First-principles data

| Formula | Symmetry | Case | Functional | Result | expt. |
|---|---|---|---|---|---|
| hexagonal CrCl3 (chromium(III) chloride) | P6_3/mcm, hexagonal | - | r2SCAN+rVV10 | crystallographic density Dx 2.83 g/cm3; energy above the convex hull of competing phases 42 meV atom⁻¹; E_coh per atom 3.47 eV atom⁻¹ | CrCl3 (hexagonal): density = 2.87 g/cm³ (298 K); CrCl3 (phase not stated): cohesive energy = 3.19 eV per atom (heats of formation) |
| zinc-blende CdSe | F-43m | - | DFT-r2SCAN | modulus of rigidity (G) 15 GPa; Young's modulus of elasticity 42 GPa | CdSe (F-43m): Young's modulus = 53 GPa (film, on GaSb (211)B substrate, nanoindentation); CdSe (P63mc): shear modulus = 15.3 GPa |
| cubic VICl | P2_13, cubic | - | r2SCAN+U+rVV10 | theoretical band gap Eg 2.23 eV | - |
| hexagonal Ti3RhC2 | P6_3/mmc, hexagonal | - | DFT-r2SCAN | net magnetic moment μ 0.00 μ_B/atom | - |
| TbRu3B2 | P6/mmm | - | DFT-PBE | bulk modulus B0 224 GPa | - |
| hexagonal Sm5NiBi3 | P6_3/mcm, hexagonal | - | the free ion's multiplets | free-ion μ_eff of the f ion at 300 K 1.6 μ_B | - |
| orthorhombic EuCN2 (europium carbodiimide) | Pnma, orthorhombic | - | r2SCAN+rVV10 | mean atomic volume 15.7 Å³ per atom | - |
| double perovskite Cs2BiInBr6 | Fm-3m, cubic | - | DFT-r2SCAN | mean atomic volume 41.2 Å³ per atom | - |
| triclinic CoMn2F6 | P-1, triclinic | - | r2SCAN+U | mean atomic volume 12.6 Å³ per atom | - |
| rhombohedral TlNbO3 (thallium niobate) | R-3, rhombohedral | - | DFT-r2SCAN | net magnetic moment μ 0.00 μ_B/atom | - |
| orthorhombic VOF3 (vanadium(V) oxyfluoride) | Pmm2, orthorhombic | - | r2SCAN+D4 | mean atomic volume 19.8 Å³ per atom | VOF3 (P21/c): volume = 13.02 Å³/atom (183 K, diffraction) |
| MgBeF4 | P6222 | - | DFT-HSE06 | theoretical band gap Eg 9.35 eV | - |
| monoclinic Be3(AsO4)2·2H2O | C2/c, monoclinic | - | r2SCAN+rVV10 | net magnetic moment μ 0.00 μ_B/atom | - |
| orthorhombic NaCa2N6 | Immm, orthorhombic | - | DFT-r2SCAN | largest atomic magnetic moment 0.20 μ_B; saturation magnetization 0.00 T; absolute value of the spin polarization at EF 0.0 %; E(lowest non-FM order) − E(FM) -24 meV per magnetic atom | - |
| Ta4VAs3P2 | P63/mmc | - | DFT-r2SCAN | crystallographic density Dx 10.67 g/cm3; energy above the convex hull of competing phases 15 meV atom⁻¹; E_coh per atom 5.97 eV atom⁻¹; N(EF) 0.16 per eV per atom | - |
| orthorhombic LuWN3 | Pmn2_1, orthorhombic | spin-unpolarized | r2SCAN+rVV10 | mean atomic volume 11.6 Å³ per atom | - |
| hexagonal YNi2Si | P6_3/mmc, hexagonal | - | DFT-r2SCAN | mean atomic volume 15.8 Å³ per atom | - |
| cubic La2TmMg | Fm-3m, cubic | - | DFT-PBE | crystallographic density Dx 6.05 g/cm3; energy above the convex hull of competing phases 54 meV atom⁻¹; N(EF) 1.18 per eV per atom | - |
| Y2WO6 | P2/c | - | DFT-r2SCAN | crystallographic density Dx 6.79 g/cm3; energy above the convex hull of competing phases -52 meV atom⁻¹; E_coh per atom 7.02 eV atom⁻¹ | Y2WO6 (P21/m): density = 6.63 g/cm³ |
| cubic K3AgBr4 | Pm-3m, cubic | - | r2SCAN+rVV10 | ΔHf -1.52 eV atom⁻¹ | - |
| monoclinic ordered Ba0.5Sr0.5At2 | Pm, monoclinic | - | r2SCAN+rVV10 | ΔHf -1.72 eV atom⁻¹ | - |
| monoclinic Lu2Hf4O11 | Cm, monoclinic | - | DD-r2SCANH with spin-orbit coupling | excess of the smallest direct bandgap over the fundamental bandgap at the DD-r2SCANH level 0.00 eV | - |
| BaMgAsH | P3m1 | - | DFT-HSE06 | theoretical minimum vertical gap between the valence and conduction bands 2.92 eV | - |
| monoclinic Li2HfO3 (lithium hafnate) | C2/c, monoclinic | - | DFT-PBE | crystallographic density Dx 6.49 g/cm3; energy above the convex hull of competing phases -19 meV atom⁻¹; E_coh per atom 5.93 eV atom⁻¹ | Li2HfO3 (Cc): density = 6.54 g/cm³ (directly measured, not X-ray density) |